Calculated properties

According to CAM-B3LYP, M'-YTaO4 (P2/c) (on the r2SCAN structure) has a calculated band gap of 8.94 eV. Measurements on it find an optical gap of 5.1 eV (at an unstated temperature, from absorption and luminescence, on a powder). At the HISS level, spinel CdIn₂S₄ (r²SCAN-relaxed geometry) shows a calculated band gap of 2.76 eV. Measurements on it find a band gap of 2.28 eV (spinel, 300 K, indirect, allowed, optical). At the MS2 level, Pb₄(BO₃)₂(SO₄) (P2₁/c, no. 14) shows a calculated band gap of 3.09 eV. When it is measured, the band gap is 4.03 eV (monoclinic). According to BLYP, hexagonal La2O2S (P-3m1) has a calculated band gap of 3.02 eV. At the HLE17 level, hexagonal YMnO₃ (P6₃cm, no. 185) (structure optimized with r2SCAN+U) shows a calculated band gap of 0.92 eV. Experiment gives it an optical gap of 1.28 eV (hexagonal, single crystal, 298 K, absorption edge). According to mTASK, defect chalcopyrite ZnGa₂S₄ (r²SCAN-relaxed geometry) has a calculated band gap of 4.13 eV. According to TASK, marcasite-type RuP₂ (r²SCAN-relaxed geometry) has a calculated band gap of 0.66 eV. Measurements on it find an optical gap of 0.8 eV (300 K, direct). According to rev-vdW-DF2, LaCuOTe (P4/nmm) has a calculated band gap of 1.19 eV. When it is measured, the band gap is 2.31 eV (293 K, optical absorption edge).